Computed values

r2SCAN gives ordered BaSn0.75Ge2.25 (Cm, monoclinic) (-1.6% uniaxial strain parallel to [001]) a volume of 26.5 Å³/atom.

PBEsol predicts that Sn3C4 (C2/m, monoclinic) has a volume of 14.5 Å³/atom.

r2SCAN gives La3Ni2S6 (I4/mmm, tetragonal) (+1.2% (001) biaxial strain) a volume of 22.3 Å³/atom.

PBEsol predicts that Fe2P2O7 (P2_1/c, monoclinic) has a volume of 10.8 Å³/atom. In the lab, it shows a volume of 10.37 Å³/atom (296 K, diffraction).

GAM gives TiNb4Pt3 (Cmmm) a volume of 16.7 Å³/atom.

r2SCAN predicts that GdY3Cu2O8 (Amm2, orthorhombic) (+2% uniaxial strain parallel to [010]) has a volume of 12.6 Å³/atom.

MS2 predicts that YGe2 (P6/mmm) has a volume of 21.2 Å³/atom.

PET-OMAD-S (machine-learned potential) predicts that Co2Al3 (P6_3/mmc, hexagonal) (at a pressure of 6 GPa) has a volume of 13.8 Å³/atom.

r2SCAN gives Hf2CoAl3 (P6_3/mmc, hexagonal) a volume of 16.1 Å³/atom.

PBEsol predicts that Sr2RhCdN (P4/mmm, tetragonal) (-2% uniaxial strain parallel to [001]) has a volume of 22.0 Å³/atom.

r2SCAN gives Be3HgS4 (P-43m) a volume of 17.1 Å³/atom.

r2SCAN+rVV10 predicts that cubic RbCdF3 has a volume of 17.1 Å³/atom.

PET-OMat-S (machine-learned potential) gives Na3InCl6 (R3, rhombohedral) (at a pressure of 3 GPa) a volume of 23.5 Å³/atom.

CHGNet 0.3.0 (machine-learned potential) predicts that H4MnO2Cl2 (C2/m, monoclinic) (-1.5% uniaxial strain parallel to [001]) (remark: not the ground state; doubtful: it relaxed to a cell whose proportions differ from the given one's by over 8%) has a volume of 14.4 Å³/atom. In experiments on unstrained H4MnO2Cl2 (C2/m), the volume is 13.22 Å³/atom (diffraction).

vdW-DF3-opt1 predicts that TaNb2Cu2Al7 (Cm) has a volume of 15.3 Å³/atom.

r2SCAN predicts that Au5Zn (P-62m, hexagonal) (-0.5% uniaxial strain parallel to [0001]) has a volume of 17.0 Å³/atom.